Simulation summary

Compound & Symmetry & System & experiment & Functional & Remark & Result \\
\hline
intermetallic TiPd₇ & No. 225 & (001) in-plane biaxial strain of +3%, no out-of-plane cell relaxation & - & HISS & - & calculated energy band gap 0.00 eV \\
AlSbSiS & No. 156 & - & - & rev-vdW-DF2 & without LO-TO splitting & highest-frequency Γ mode without LO–TO splitting 471 cm-1 \\
Ti₂PtS₂Se₄ & No. 156 & - & - & r²SCAN+rVV10 & - & average DOS within approximately ±0.2 eV of the Fermi level 0.188 states/eV per atom; Hill shear modulus 26.48 GPa; aggregate Young's modulus Y (VRH) 64.96 GPa; elastic stiffness constant C11 139.5 GPa; elastic stiffness constant C12 37.01 GPa; elastic stiffness constant C13 15.84 GPa \\
Sr2SeF2 & I4/mmm & - & - & DFT (LDA) & - & elastic stiffness constant C33 110.0 GPa; elastic stiffness constant C44 20.72 GPa; Hill-averaged Poisson ratio 0.294; isotropic aggregate V_P 4.501 km s⁻¹; shear sound speed (polycrystalline) 2.431 km s⁻¹; Debye temperature Θ_D from the average sound velocity 300.1 K \\
magnesium selenide MgSe₂ & No. 12 & - & - & DFT (PBEsol) & without LO-TO splitting & highest-frequency Γ mode without LO–TO splitting 267 cm-1 \\
magnesium molybdate & No. 63 & - & MgMoO4 (C2/m): optical gap = 4.97 eV (the energy at which the edge's Urbach tails converge, from 100 to 500 K, by optical absorption, on a single crystal) & optPBE-vdW & - & calculated smallest valence-to-conduction band gap at the same k-point 3.886 eV \\
Nb2CoIr3 & C2/m & - & - & HSE12s & - & magnetization M 0.23 Bohr magnetons per atom \\
cadmium zinc oxide CdZn₃O₄ & No. 115 & - & - & LDA+U & doubtful & mean high-frequency relative permittivity 5.369; directionally averaged long-wavelength refractive index 2.317 \\